Computed values

We ran DFT (PBEsol) on CoFeSi2 [P2_1, #4] and found that its ΔE_f is -0.68 eV per atom.
In the lab, PdSi (Pnma) shows a formation enthalpy of -57.7 kJ/mol (298 K). We ran DFT-LDA on PdSi [P6_3/mmc, #194] and found that its ΔE_f is -0.47 eV per atom.
When ordered Hf0.5Zr0.5N [C2/m, #12] is calculated with r2SCAN meta-GGA, the ΔE_f is -1.96 eV per atom.
When Li4Mg2PbSn [R-3m, #166] is calculated with SevenNet-l3i5 (machine-learned potential), the ΔE_f is -0.29 eV per atom.
We ran PBE+D3(BJ) on S4SnTa [P-3m1, #164] and found that its ΔE_f is -0.66 eV per atom.
We ran PBE+D3(BJ) on Mo4S3Se3Te2 [Pm, #6] and found that its ΔE_f is -0.68 eV per atom.
When O6Pb2SnZr [P4/mmm, #123] is calculated with DFT (PBE) (remark: doubtful: it includes the strain energy of another functional's geometry), the ΔE_f is -1.81 eV per atom.
We ran PBE+U on Ho2Mn3Sb3O14 [C2/m] and found that its ΔE_f is -2.46 eV per atom.
When NbSe3TeW [P3m1, #156] is calculated with rVV10, the ΔE_f is -0.47 eV per atom.
When Ag6Cl8Zn [Fm-3m, #225] is calculated with PET-OMat-S (machine-learned potential), the ΔE_f is -0.71 eV per atom.
We ran revPBE on Mn3Pt2Re3 [P-6m2, #187] (remark: doubtful: it includes the strain energy of another functional's geometry) and found that its ΔE_f is -0.13 eV per atom.
We ran PBE+SOC on Ag2BiCu [Pmm2, #25] (remark: doubtful: it includes the strain energy of another functional's geometry) and found that its ΔE_f is 0.17 eV per atom.
We ran DFT (PBEsol) on Be5HgTe6 [Cm, #8] and found that its ΔE_f is -0.29 eV per atom.
When Cd2Hg3Te6Zn [P3m1, #156] (ordered, space group P3m1, 10% unlike pairs) is calculated with PBEsol+D3 (remark: doubtful: it includes the strain energy of another functional's geometry), the ΔE_f is -0.19 eV per atom.
We ran r2SCAN meta-GGA on Sr2HfTiO6 [P4/mmm] (remark: doubtful: it includes the strain energy of another functional's geometry) and found that its ΔE_f is -3.59 eV per atom.
In experiments on SiC (F-43m), the formation enthalpy is -73.1 kJ/mol (give or take 0.033, at 298 K). We ran DFT (PBE) on 19H-SiC [P3m1] and found that its ΔE_f is -0.27 eV per atom.